Simulation summary

Calculations on NbMoN₂ in P3m1, trigonal with PET-OMat-S (machine-learned potential) yield a volume per atom of 13 A^3/atom.
With HSE06@PBE, we obtain for PbZrO₂I₂ in P4mm, tetragonal a theoretical minimum direct band gap of 3.331 eV.
Calculations on Ta3Te4 in P63/m with rSCAN (remark: doubtful: it includes the strain energy of another functional's geometry) yield a ΔHf of -0.3 eV atom⁻¹.
With EAM (force field), we obtain for Nb in Im-3m a volume per atom of 18 A^3/atom. In the lab, it shows a volume of 17.98 Å³/atom (diffraction).